With WC, we obtain for CaZn₅ (P6/mmm, #191) a mean atomic volume of 16.7 Å^3/atom. With SevenNet-0 (machine-learned potential), we obtain for CSi₄ (Cm, #8) a mean atomic volume of 15.4 Å^3/atom. Calculations on CsCl-type IrAl with SevenNet-l3i5 (machine-learned potential) yield a mean atomic volume of 13.7 Å^3/atom. With GGA-PBEsol, we obtain for CoPt₂NiAl₄ (Amm2, #38) (+1.5% biaxial strain in the (001) plane) a mean atomic volume of 13.2 Å^3/atom. With CHGNet 0.3.0 (machine-learned potential), we obtain for Y2Sc2AlIn3N8 (P2) (-1.5% uniaxial strain along [001]) a mean atomic volume of 12.8 Å^3/atom. Calculations on BaSrOTe (P4/mmm, #123) with MACE-MPA-0+D3(BJ) (machine-learned potential) yield a mean atomic volume of 30.9 Å^3/atom. With rVV10, we obtain for nickel phosphorus trisulfide (NiPS₃) (C2/m, #12) (-0.75% biaxial strain in the (001) plane) a mean atomic volume of 18.7 Å^3/atom. Calculations on Hf₂Ta₃C₅ (R3̄m, #166) (at 3 GPa) with GGA-PBE yield a mean atomic volume of 11.6 Å^3/atom. With GGA-PBEsol, we obtain for α-Ta2C (P-3m1) (-0.5% biaxial strain in the (0001) plane) a mean atomic volume of 13.5 Å^3/atom. In experiments on unstrained Ta2C (P-3m1), the volume is 13.77 Å³/atom (293 K, diffraction). Calculations on ordered Ge₀.₆₂₅Si₀.₃₇₅ (P3m1, #156) with PET-MAD-S 1.6 (machine-learned potential) yield a mean atomic volume of 21.8 Å^3/atom. Calculations on Ge3C (P-4m2) with DFT-LDA yield a mean atomic volume of 16.8 Å^3/atom. Calculations on double perovskite barium yttrium tantalate (Fm3̄m, #225) with r²SCAN yield a mean atomic volume of 15.2 Å^3/atom.